Calculated properties

DFT (PBEsol) gives FeSi-type RuSi (P2₁3) (+1.5% uniaxial strain along [001]) a mean atomic volume of 13.0 Å3/atom. DSH gives Mg₃Zn₂O₅ (magnesium zinc oxide) (C2/m) (-0.75% biaxial strain in the (010) plane) a computed energy band gap of 6.14 eV. DFT (PBEsol) predicts that NaRbBi2Se4 (C2) has a computed smallest valence-to-conduction band gap at the same k-point of 1.151 eV. SevenNet-l3i5 (machine-learned potential) predicts that the Y-Ni-Cu compound YNi₂Cu₄ (I4/mmm) has an elastic stiffness coefficient c44 of 34.32 GPa, a Poisson's ratio (Voigt–Reuss–Hill average) of 0.352, a polycrystalline longitudinal elastic wave velocity v_l of 4.702 km/s, an aggregate shear-wave velocity V_S of 2.249 km/s and a Debye temperature Θ_D from the average sound velocity of 314.0 K. DFT (PBEsol) predicts that BeZnTe₂ (beryllium zinc telluride) (P4̄m2) (+1.5% uniaxial strain along [001]) has a static k value of 10.1. Experimentally, unstrained AuCrS2 (R3m) has a volume of 18.78 Å³/atom (diffraction). DFT (PBEsol) gives AuCrS₂ (gold chromium sulfide) (R3̄m) (+2% biaxial strain in the (10-10) plane) a mean atomic volume of 18.6 Å3/atom. r2SCAN meta-GGA predicts that HfTiPd6Zn4 (I4/mmm) has an enthalpy of formation of -0.60 eV per atom. rVV10 predicts that HfZrTiSSe₅ (P1) has a maximum phonon frequency at Γ (simulation cell) of 289.0 cm⁻¹ and a mixing energy relative to Hf₂ZrSSe₅ and ZrTi₂SSe₅ in the Cm structure of 6.046 meV per atom. LAK gives ZrSb2 (I4/mcm) an enthalpy of formation of -0.47 eV per atom. TM predicts that Pd₆TeSe₃ (R3) has a N(E) within ~0.4 eV of E_F of 0.381 states/eV per atom and a mixing energy relative to Pd₃Te₂ and Pd₃Se₂ in the R32 structure of 0.619 meV per atom. rev-vdW-DF2 predicts that the Pt-Pd-Al compound PtPd₂Al (P4/mmm) (on the lattice of PtPd2In) has a lowest q = 0 optical phonon frequency ν_opt (minus sign if imaginary) of 73.26 cm⁻¹. MACE-MPA-0 (machine-learned potential) gives Sr₂ScPO₆ (Fm3̄m) a polycrystalline shear modulus in the Voigt-Reuss-Hill approximation of 106.9 GPa, a Hill-averaged Young's modulus of 261.4 GPa, a Poisson's ratio (Voigt–Reuss–Hill average) of 0.223, a polycrystalline longitudinal elastic wave velocity v_l of 7.683 km/s, an aggregate shear-wave velocity V_S of 4.587 km/s and a Debye temperature Θ_D from the average sound velocity of 672.6 K.